Ti3Al5 in Pmmm
functional: PBEsol
cell volume per atom: 15.7 A^3/atom

Ti3B2 in P4/mbm
functional: PBEsol
cell volume per atom: 11.5 A^3/atom

10H-carborundum in P3m1, at 4 gigapascals
functional: HSEsol
cell volume per atom: 10.0 A^3/atom
expt.: SiC (P3m1) at ambient pressure: volume = 10.34 Å³/atom (diffraction)

Cu2CdGeTe2Se2 in Fmm2
functional: HSE06
cell volume per atom: 26.1 A^3/atom

Rb2Ca2SbBi in P4mm
functional: r2SCAN
cell volume per atom: 42.1 A^3/atom

SnSiS2Te2 in P21
functional: HSE06+D3(BJ)
cell volume per atom: 29.4 A^3/atom

PtIr2CuAl4 in P4mm
functional: PBEsol
cell volume per atom: 13.5 A^3/atom

Ba2BiTaO6 in R-3
functional: MACE-MPA-0 (machine-learned potential)
cell volume per atom: 16.3 A^3/atom